We ran r2SCAN meta-GGA on BaCd2O3 (Pmmn) and found that its clamped-ion permittivity ε_∞ computed with the r2SCAN functional is 4.81.
When KSbSe₂ (P1̄, triclinic) is calculated with r2SCAN meta-GGA, the clamped-ion permittivity ε_∞ computed with the r2SCAN functional is 6.62.
We ran r2SCAN meta-GGA on Ba2HoTaO6 (Fm-3m) and found that its clamped-ion permittivity ε_∞ computed with the r2SCAN functional is 4.27.
We ran r2SCAN meta-GGA on spinel ZnIn2O4 (Fd-3m) and found that its clamped-ion permittivity ε_∞ computed with the r2SCAN functional is 4.20.
We ran r2SCAN meta-GGA on V₄SrBaN₈ (P3̄1m, trigonal) and found that its clamped-ion permittivity ε_∞ computed with the r2SCAN functional is 7.61.
We ran r2SCAN meta-GGA on Pt₂RbS₃ (R3̄m, rhombohedral) and found that its clamped-ion permittivity ε_∞ computed with the r2SCAN functional is 7.15.
When RbGe₃As₃ (Pnma, orthorhombic) is calculated with r2SCAN meta-GGA, the clamped-ion permittivity ε_∞ computed with the r2SCAN functional is 9.02.
When calcium ferrite-type strontium indate is calculated with r2SCAN meta-GGA, the clamped-ion permittivity ε_∞ computed with the r2SCAN functional is 4.17.
When Y₃Ga₅O₁₂ (yttrium gallium garnet) (Ia3̄d, cubic) is calculated with r2SCAN meta-GGA, the clamped-ion permittivity ε_∞ computed with the r2SCAN functional is 3.83. Experiment gives it an electronic permittivity of 3.72 (garnet).
We ran r2SCAN meta-GGA on ZnMgSeS (P3m1, trigonal) and found that its clamped-ion permittivity ε_∞ computed with the r2SCAN functional is 4.92.
We ran r2SCAN meta-GGA on ZnBeSe2 (I-42d) and found that its clamped-ion permittivity ε_∞ computed with the r2SCAN functional is 6.01.
When Bi₂GeO₅ (Cmc2₁, orthorhombic) is calculated with r2SCAN meta-GGA, the clamped-ion permittivity ε_∞ computed with the r2SCAN functional is 4.90.
We ran r2SCAN meta-GGA on HgMg₂Se₃ (Cc, monoclinic) and found that its clamped-ion permittivity ε_∞ computed with the r2SCAN functional is 5.61.
We ran r2SCAN meta-GGA on Ca₃Cs₄F₁₀ (I4/mmm, tetragonal) and found that its clamped-ion permittivity ε_∞ computed with the r2SCAN functional is 2.25.
We ran r2SCAN meta-GGA on AlCaSr₂O₄F (Ima2, orthorhombic) and found that its clamped-ion permittivity ε_∞ computed with the r2SCAN functional is 3.21.
When InCd₂NaTe₄ (I4̄2m, tetragonal) is calculated with r2SCAN meta-GGA, the clamped-ion permittivity ε_∞ computed with the r2SCAN functional is 6.63.
When Ga₄Sc₂Ba₆O₁₅ (Cc, monoclinic) is calculated with r2SCAN meta-GGA, the clamped-ion permittivity ε_∞ computed with the r2SCAN functional is 3.91.
We ran r2SCAN meta-GGA on 1T-tin diselenide and found that its clamped-ion permittivity ε_∞ computed with the r2SCAN functional is 9.22. In experiments on SnSe2 (P-3m1), the electronic permittivity is 9.4 (along c).
We ran r2SCAN meta-GGA on Ba4Au7SbF32 (P1) and found that its clamped-ion permittivity ε_∞ computed with the r2SCAN functional is 2.55.
We ran r2SCAN meta-GGA on Zn₂HgSe₃ (Cc, monoclinic) and found that its clamped-ion permittivity ε_∞ computed with the r2SCAN functional is 7.80.
When Ra5Ta4O15 (P-3m1) is calculated with r2SCAN meta-GGA, the clamped-ion permittivity ε_∞ computed with the r2SCAN functional is 4.38.
When cubic zirconium molybdate (P2₁3, cubic) is calculated with r2SCAN meta-GGA, the clamped-ion permittivity ε_∞ computed with the r2SCAN functional is 3.56.
When Ag₂Ba₃S₄ (C2/m, monoclinic) is calculated with r2SCAN meta-GGA, the clamped-ion permittivity ε_∞ computed with the r2SCAN functional is 5.62.
When Ga2SbAs (I-42d) is calculated with r2SCAN meta-GGA, the clamped-ion permittivity ε_∞ computed with the r2SCAN functional is 13.79.
We ran r2SCAN meta-GGA on NaI3O8 (P-4) and found that its clamped-ion permittivity ε_∞ computed with the r2SCAN functional is 3.75.
We ran r2SCAN meta-GGA on MgBe2P2 (P-3m1) and found that its clamped-ion permittivity ε_∞ computed with the r2SCAN functional is 8.63.
When BiO₂ (bismuth dioxide) (C2/c, monoclinic) is calculated with r2SCAN meta-GGA, the clamped-ion permittivity ε_∞ computed with the r2SCAN functional is 6.29.
We ran r2SCAN meta-GGA on BeCN₂ (I4̄m2, tetragonal) and found that its clamped-ion permittivity ε_∞ computed with the r2SCAN functional is 3.48.
We ran r2SCAN meta-GGA on BiSbS₃ (Pnma, orthorhombic) and found that its clamped-ion permittivity ε_∞ computed with the r2SCAN functional is 11.61.
We ran r2SCAN meta-GGA on Ag2WSe4 (I-42m) and found that its clamped-ion permittivity ε_∞ computed with the r2SCAN functional is 6.93.
We ran r2SCAN meta-GGA on VBi₈Sb₇O₃₂ (P1̄, triclinic) and found that its clamped-ion permittivity ε_∞ computed with the r2SCAN functional is 5.46.
When α-gallium arsenate is calculated with r2SCAN meta-GGA, the clamped-ion permittivity ε_∞ computed with the r2SCAN functional is 2.91.